- HfCuSi2 (P4/nmm): PET-OMat-S (machine-learned potential) wavenumber of the lowest-lying optical phonon at the Brillouin zone centre (negative if imaginary) 98.03 cm⁻¹
- Zr3Ga (P63/mmc): DFT-PBEsol (remark: without LO-TO splitting) top zone-centre optical mode 227 cm⁻¹
- In3CoBa (#221): SOGGA modulus of rigidity (Hill average) 37.58 GPa, E_Hill 94.70 GPa, C11 158.6 GPa, C12 19.31 GPa, C44 24.22 GPa, ν (Hill average) 0.260
- Li2Au4YLa5 (#107): OFR2 (remark: doubtful: it includes the strain energy of another functional's geometry) formation energy from the elements -0.51 eV atom⁻¹
- Mg3STe2 (#164): hybrid DFT (HSE06) computed lowest direct bandgap 2.003 eV
- Ti4Cr (I4/m): CHGNet 0.3.0 (machine-learned potential) V/N 15.9 Å^3/atom
- InAg2 (#63): SevenNet-0 (machine-learned potential) wavenumber of the lowest-lying optical phonon at the Brillouin zone centre (negative if imaginary) 44.29 cm⁻¹
- In2HgSrGe (#107), -1.6% biaxial strain parallel to (110): PET-MAD-S 1.6 (machine-learned potential) wavenumber of the lowest-lying optical phonon at the Brillouin zone centre (negative if imaginary) 30.55 cm⁻¹
- ordered Ga0.5Al0.5P0.5Sb0.5 (#25): DFT-PBEsol bulk modulus 66 GPa
- ZnNiLa2 (#38), pressurized to 6 GPa: hybrid DFT (HSE06) computed E_g 0.00 eV
- MoRuAg (I4mm): DFT (LDA) formation energy from the elements 0.31 eV atom⁻¹
- CuNiTa (#187): SG4 V/N 13.0 Å^3/atom
- FeY3Sb (#221): PBEsol+DMFT computed E_g 0.00 eV
- CsCl-type FeSi, pressurized to 9 GPa: DFT (r2SCAN) bulk modulus 312 GPa [expt.: FeSi (Pm-3m): bulk modulus 225 GPa (powder, experimental equation of state to 67 GPa)]
- Ta3W5 (Im-3m): PET-MAD-S 1.6 (machine-learned potential) modulus of rigidity (Hill average) 81.77 GPa, E_Hill 215.5 GPa, C11 299.8 GPa, C12 145.6 GPa, C44 85.05 GPa, ν (Hill average) 0.318
- CdGa2Se4 (P-42m), on the lattice of CdGa2S4: DFT (r2SCAN) (remark: without LO-TO splitting) top zone-centre optical mode 298 cm⁻¹ [expt.: unstrained CdGa2Se4 (I-4): highest zone-centre phonon 257 cm⁻¹ (single crystal, room-temperature Raman)]
- ordered BeHgS0.5Te1.5 (#25): HSE12s computed lowest direct bandgap 0.974 eV
- In4Al3PAs6 (R3m): MACE-MPA-0 (machine-learned potential) (remark: without LO-TO splitting) top zone-centre optical mode 350 cm⁻¹
- NiPt2Ru3 (#123), +0.75% biaxial strain parallel to (100): hybrid DFT (HSE06) computed E_g 0.00 eV
- ZnCuSr (#129): DFT (LDA) computed E_g 0.00 eV
- ordered In0.25Ga0.75As0.5Sb0.5 (#38): DFT-PBEsol Θ_D (elastic) 256.8 K
- Pb2CdSe3 (#164): DFT-PBEsol V/N 26.2 Å^3/atom
- SnHfS4 (#82): DFT (LDA) (remark: doubtful: it relaxed to a cell whose proportions differ from the given one's by over 8%) V/N 25.3 Å^3/atom
- ordered Sc0.75Ga0.25N (#139): hybrid DFT (HSE06) computed E_g 1.63 eV